Task: estimate the LDA result for rhombohedral Fe1 O3 Sb1 [R3c] (no spin).
Answer: N(E) within ~0.2 eV of EF 0.800 states/eV per atom and energy relative to the ferromagnetically initialized state -28.69 meV per Fe atom

Q: What does PBE give for cubic MgCr2O4 (magnesium chromite) [Fd-3m] (remark: not the ground state)?
A: The largest local spin magnetic moment μ_spin is 2.454 μ_B.
When it is measured, the ordered moment is 2.63 μB (for Cr, 4.2 K).

Q: What does LDA give for orthorhombic Al7 Co1 Cu4 Ir4 [Cmm2] (-0.75% biaxial strain in the (100) plane)?
A: The atomic volume is 12.7 Å^3/atom.

Task: estimate the SCAN result for monoclinic NaFeO2 (sodium ferrite) [C2/m] (+1% biaxial strain in the (100) plane, other dimensions held).
Answer: largest local spin magnetic moment μ_spin 4.090 μ_B
Experimentally, unstrained NaFeO2 (β, Pna21) has an ordered moment of 4.2 μB (for Fe, 290 K).

Task: estimate the PBEsol result for rhombohedral Ni1 Ru1 Si2 Ta2 [R-3m] (remark: doubtful).
Answer: N(E) within ~0.2 eV of EF 0.226 states/eV per atom

Task: estimate the rSCAN result for wurtzite GaAs [P63mc].
Answer: formation enthalpy -0.45 eV per atom
In the lab, GaAs (cubic, F-43m) shows a formation enthalpy of -72 kJ/mol.

Q: What does PBEsol give for VWO4 [Cmmm] (on the lattice of NbWO4)?
A: The calculated band-gap energy is 0.00 eV.

Task: estimate the PET-OMat-S (machine-learned potential) result for trigonal Al2 C4 Ta1 Ti5 [P3m1] (+2.4% biaxial strain in the (0001) plane, other dimensions held).
Answer: E_strain 18.13 meV atom⁻¹ and mean in-plane stress (negative in compression) 9.027 GPa

Q: What does RPBE give for monoclinic Hf3 N6 Ti1 Zr2 [Cm] (+1% uniaxial strain along [100])?
A: The N(E) within ~0.4 eV of EF is 0.347 states/eV per atom.

Task: estimate the PET-OMat-S (machine-learned potential) result for trigonal SrSi2 (strontium disilicide) [P-3m1].
Answer: formation enthalpy -0.36 eV per atom
Experiment gives SrSi2 (I41/amd) a formation enthalpy of -120.9 kJ/mol (298 K, Knudsen effusion mass spectrometry and weight loss).

Task: estimate the EAM (force field) result for rhombohedral Ag1 Cu2 Pt1 [R-3m].
Answer: single-crystal elastic constant C44 34.94 GPa, Hill-averaged Poisson ratio 0.361, polycrystalline P-wave velocity 3.872 km/s, polycrystalline transverse sound velocity 1.806 km/s and θD from elastic constants 252.3 K

Task: estimate the PBE result for monoclinic ordered SnS1.25Se0.5Te0.25 [Cm].
Answer: atomic volume 27.2 Å^3/atom

Q: What does LDA give for tetragonal Nb1 O6 Pb1 Sr2 [P4/mmm]?
A: The N(E) within ~0.2 eV of EF is 0.084 states/eV per atom.

Task: estimate the LDA result for Co3Cu2 [Immm] (+1.6% uniaxial strain along [100], other dimensions held).
Answer: mean nearest-neighbour distance 2.416 Å, shortest Cu nearest-neighbour distance 2.409 Å and distance from copper to the furthest atom in its first coordination sphere 2.476 Å

Task: estimate the PBEsol result for a free-standing 2D crystal of Cr1 Ge2 Te6 W1.
Answer: work function 4.56 eV

Q: What does PBE give for Sc4GeAlC2 [P-6m2]?
A: The mass density is 3.643 g/cm3, the mean nearest-neighbour distance is 2.476 Å, the lattice constant a is 3.310 Å, the length of lattice vector c is 14.58 Å and the average distance from the Sc site to its 3 nearest neighbors is 2.278 Å.